compound	symmetry	system	experiment	method	remark	result
Sr2OS	R-3m	-	-	PET-OMat-S (machine-learned potential)	without LO-TO splitting	top optical phonon 309 cm-1
tetragonal YPdAuAg	I-4m2	-	-	r²SCAN	-	volume 18.8 Å³/atom
In3GaN2As2	Cm	+1% biaxial strain in the (010) plane	-	GGA-PBEsol	without LO-TO splitting	top optical phonon 515 cm-1
orthorhombic Li2GeSe3	Imm2	-1% (001) biaxial strain	-	DD-RSH-CAM	-	calculated band gap 2.18 eV
rhombohedral Mo2Cr3Fe	R-3m	-	-	GGA-PBEsol	-	energy of formation 0.04 eV/atom
monoclinic ZnMoO4	P21/c	(001)-plane biaxial strain: -1.5%, cell clamped out of plane	-	GGA-PBEsol	-	mean electronic relative permittivity 2.461; long-wavelength refractive index (mean over directions) 1.569
cubic Cu6Si2N	Fm-3m	-	-	PET-OMAD-S (machine-learned potential)	-	energy of formation 0.19 eV/atom
monoclinic AgSbTe	C2/c	-	-	vdW-DF3-opt1	-	calculated smallest direct gap 0.521 eV
BaPdGeSi2	I4mm	-	-	SevenNet-l3i5 (machine-learned potential)	-	energy of formation -0.53 eV/atom
triclinic CuAlCOCl4	P-1	uniaxial strain ε = -1% along [100]	unstrained CuAlCOCl4 (P-1): volume 24.41 Å³/atom (298 K, diffraction)	LDA	-	volume 21.0 Å³/atom
orthorhombic BaAgZn2Ga	Imm2	-	-	r²SCAN	-	longest distance from Ag to its first shell of neighbours 2.670 Å
monoclinic K2LaBiS4	P2/m	-	-	GGA-PBEsol	-	static permittivity 25.6